When UAs (NaCl type, Fm-3m) is measured, the ordered moment is 1.92 μB (for U, type I phase, just above the 63 K moment-jump transition, neutron diffraction). When UAs (Pm-3m) is calculated with r²SCAN, the maximum on-site magnetic moment is 2.59 μ_B, the saturation magnetisation μ_0M_s is 0.78 T, the absolute value of the spin polarization at EF is 70 % and the min(E_non-FM) − EFM is 197 meV per magnetic atom.

Experimentally, AgCrS2 (R3m) has an ordered moment of 2.66 μB (for Cr, 1.5 K, neutron powder diffraction). We ran r2SCAN+rVV10 on AgCrS₂ (silver chromium disulfide) (R3m) and found that its maximum on-site magnetic moment is 2.74 μ_B, its saturation magnetisation μ_0M_s is 0.00 T and its min(E_non-FM) − EFM is -4 meV per magnetic atom.

We ran r²SCAN on PdSr₄Ba₃ (I4/m) and found that its maximum on-site magnetic moment is 0.09 μ_B, its saturation magnetisation μ_0M_s is 0.01 T, its absolute value of the spin polarization at EF is 18 % and its min(E_non-FM) − EFM is 23 meV per magnetic atom.

We ran r²SCAN on Ti₂MnRbO₆ (Immm) and found that its maximum on-site magnetic moment is 3.14 μ_B, its saturation magnetisation μ_0M_s is 0.00 T and its min(E_non-FM) − EFM is -75 meV per magnetic atom.

We ran r²SCAN on Ni₅Mn₄As₄ (P4̄3m) and found that its maximum on-site magnetic moment is 3.72 μ_B, its saturation magnetisation μ_0M_s is 1.04 T, its absolute value of the spin polarization at EF is 40 % and its min(E_non-FM) − EFM is 77 meV per magnetic atom.

We ran r2SCAN+U on Cr₂Rb₄I₇Br₂ (Cmm2) (remark: the magnetic order is undecided) and found that its maximum on-site magnetic moment is 3.56 μ_B, its saturation magnetisation μ_0M_s is 0.00 T and its min(E_non-FM) − EFM is -2 meV per magnetic atom.

We ran r²SCAN on FeCu₂LiO₄ (C2/c) and found that its maximum on-site magnetic moment is 3.76 μ_B, its saturation magnetisation μ_0M_s is 0.00 T and its min(E_non-FM) − EFM is -5 meV per magnetic atom.

We ran GGA-PBE on Hg₆UBa (P6̄m2) and found that its maximum on-site magnetic moment is 2.76 μ_B, its saturation magnetisation μ_0M_s is 0.00 T, its absolute value of the spin polarization at EF is 0.0 % and its min(E_non-FM) − EFM is -12 meV per magnetic atom.

When TiNaCs₂Cl₆ (Fm3̄m) is calculated with GGA-PBE, the maximum on-site magnetic moment is 0.80 μ_B, the saturation magnetisation μ_0M_s is 0.04 T and the min(E_non-FM) − EFM is 2 meV per magnetic atom.

We ran r²SCAN on LaFeN2 (P3121) and found that its maximum on-site magnetic moment is 2.92 μ_B, its saturation magnetisation μ_0M_s is 0.00 T and its min(E_non-FM) − EFM is -716 meV per magnetic atom.

Experimentally, MnNiO3 (R-3) has an ordered moment of 2.2 μB (for Mn, neutron diffraction) and a saturation magnetisation of 0.126 T (ilmenite, 298 K). When ilmenite-type MnNiO₃ is calculated with r2SCAN+rVV10, the maximum on-site magnetic moment is 2.41 μ_B, the saturation magnetisation μ_0M_s is 0.25 T and the min(E_non-FM) − EFM is -120 meV per magnetic atom.

We ran r²SCAN on Ga₁₀Co₁₀Zr₁₀H₉ (P4̄) and found that its maximum on-site magnetic moment is 1.18 μ_B, its saturation magnetisation μ_0M_s is 0.00 T and its absolute value of the spin polarization at EF is 3 %.

We ran r2SCAN+U on FeCrO3 (R3c) and found that its maximum on-site magnetic moment is 3.89 μ_B, its saturation magnetisation μ_0M_s is 0.00 T and its min(E_non-FM) − EFM is -140.2 meV per magnetic atom.

We ran r²SCAN on Co₃MnCaB₄ (P1̄) and found that its maximum on-site magnetic moment is 1.76 μ_B, its saturation magnetisation μ_0M_s is 0.00 T, its absolute value of the spin polarization at EF is 0.0 % and its min(E_non-FM) − EFM is -26 meV per magnetic atom.

When NiF (nickel monofluoride) (I4̄m2) is calculated with r²SCAN, the maximum on-site magnetic moment is 1.15 μ_B, the saturation magnetisation μ_0M_s is 0.64 T, the absolute value of the spin polarization at EF is 76 % and the min(E_non-FM) − EFM is 5 meV per magnetic atom.

When CuFe₂NaAs₂ (P4/nmm) is calculated with r²SCAN, the maximum on-site magnetic moment is 2.78 μ_B, the saturation magnetisation μ_0M_s is 0.00 T, the absolute value of the spin polarization at EF is 0.0 % and the min(E_non-FM) − EFM is -33 meV per magnetic atom.

We ran GGA-PBE on GaMnLa₂O₆ (P2₁/c) and found that its maximum on-site magnetic moment is 3.13 μ_B, its saturation magnetisation μ_0M_s is 0.00 T and its min(E_non-FM) − EFM is -1.5 meV per magnetic atom.

When Mn₂SrBaO₆ (Fm3̄m) is calculated with r2SCAN+U, the maximum on-site magnetic moment is 2.55 μ_B, the saturation magnetisation μ_0M_s is 0.00 T and the min(E_non-FM) − EFM is -54 meV per magnetic atom.

When SnEu₃I₈ (P3̄m1) is calculated with r2SCAN+rVV10 (remark: the magnetic order is undecided), the maximum on-site magnetic moment is 6.93 μ_B, the saturation magnetisation μ_0M_s is 0.48 T and the min(E_non-FM) − EFM is 0.0 meV per magnetic atom.

Experiment gives NaFeO2 (R-3m) a saturation moment per atom of 1.25 μB (in a saturating field, pulsed-field magnetization to 25 T). Experiment gives NaFeO2 (β, Pna21) an ordered moment of 4.2 μB (for Fe, 290 K). When NaFeO₂ (sodium ferrite) (I4̄2d) is calculated with PBE+U, the maximum on-site magnetic moment is 3.59 μ_B, the saturation magnetisation μ_0M_s is 0.00 T and the min(E_non-FM) − EFM is -340 meV per magnetic atom.

When FeNiNaO₃ (P3m1) is calculated with r²SCAN (remark: the magnetic order is undecided), the maximum on-site magnetic moment is 3.83 μ_B, the saturation magnetisation μ_0M_s is 0.00 T and the min(E_non-FM) − EFM is -57.6 meV per magnetic atom.

We ran r2SCAN+U on FeLi₂O₃ (C2/m) and found that its maximum on-site magnetic moment is 3.24 μ_B, its saturation magnetisation μ_0M_s is 0.00 T and its min(E_non-FM) − EFM is -59.3 meV per magnetic atom.

We ran r²SCAN on EuSrSe₂ (I4₁/amd) and found that its maximum on-site magnetic moment is 6.86 μ_B, its saturation magnetisation μ_0M_s is 0.68 T, its absolute value of the spin polarization at EF is 100 % and its min(E_non-FM) − EFM is 4 meV per magnetic atom.

When Heusler TiMnCo2 (Fm-3m) is calculated with GGA-PBE, the maximum on-site magnetic moment is 3.04 μ_B, the saturation magnetisation μ_0M_s is 1.16 T, the absolute value of the spin polarization at EF is 62 % and the min(E_non-FM) − EFM is 93 meV per magnetic atom.